Benchmark for HgCrF6 (R-3)

Volume
- calculated, r2SCAN+U: 13.52 Å³/atom
- calculated, r2SCAN: 13.28 Å³/atom
- calculated, PBEsol: 13.54 Å³/atom
- calculated, PBE: 15.01 Å³/atom
- calculated, PET-OMat-S (machine-learned potential): 15.45 Å³/atom
- calculated, MACE-MPA-0 (machine-learned potential): 15.34 Å³/atom
- calculated, HSE06: 14.9 Å³/atom
- calculated, r2SCAN+rVV10: 12.94 Å³/atom
- expt.: 13.54 Å³/atom (diffraction)

Lattice constant a
- calculated, r2SCAN: 5.125 Å
- expt.: 5.128 Å (diffraction)

Lattice constant c
- calculated, r2SCAN: 14.26 Å
- expt.: 14.265 Å (diffraction)